DFT results

1. orthorhombic Ga3Al2P3Sb2 (Imm2), biaxially strained by -1% in the (001) plane: PET-OMat-S (machine-learned potential) atomic volume 24 A^3/atom
2. delafossite silver aluminum oxide (R-3m), biaxially strained by -0.75% in the (10-10) plane: PET-MAD-S 1.6 (machine-learned potential) atomic volume 11 A^3/atom; vs experiment: unstrained AgAlO2 (P63/mmc): volume 11.09 Å³/atom (diffraction)
3. tetragonal TaMo8 intermetallic (I4/mmm): DFT (PBEsol) atomic volume 16 A^3/atom
4. hexagonal palladium silicide (P-62m): PET-OMat-S (machine-learned potential) atomic volume 14 A^3/atom; vs experiment: volume 13.94 Å³/atom (diffraction)
5. monoclinic strontium disulfide (C2/c): DFT (PBEsol) atomic volume 25 A^3/atom
6. CuBiOTe (P4/nmm), -0.75% uniaxial strain along [100]: DFT (r2SCAN) atomic volume 19 A^3/atom
7. tetragonal Hf3AgCu2 intermetallic (P4/mmm): DFT (r2SCAN) atomic volume 18 A^3/atom
8. monoclinic ScMo5 intermetallic (C2/m): DFT (r2SCAN) atomic volume 16 A^3/atom
9. tetragonal Ti3PtZn2 intermetallic (P4mm): PET-OMat-S (machine-learned potential) atomic volume 16 A^3/atom
10. D022 VNi3, uniaxial strain ε = -0.8% along [001]: DFT (r2SCAN) atomic volume 11 A^3/atom; vs experiment: unstrained VNi3 (I4/mmm): volume 11.31 Å³/atom (diffraction)
11. tetragonal HfSiS4 (I41/amd): DFT (r2SCAN) atomic volume 21 A^3/atom
12. tetragonal Y4SeO3F4 (I4mm): DFT (r2SCAN) atomic volume 13 A^3/atom
13. MoNbAl2 (P4/mmm): DFT (PBEsol) atomic volume 16 A^3/atom
14. cubic Nb3In intermetallic (Pm-3n), biaxially strained by -0.5% in the (110) plane: PET-OMAD-S (machine-learned potential) atomic volume 18 A^3/atom; vs experiment: unstrained Nb3In (Pm-3n): volume 18.64 Å³/atom (diffraction)
15. cubic calcium tin selenide (CaSn3Se4) (Pm-3m): DFT (PBEsol) atomic volume 26 A^3/atom
16. Ge3Si2C (P3m1): HISS atomic volume 18 A^3/atom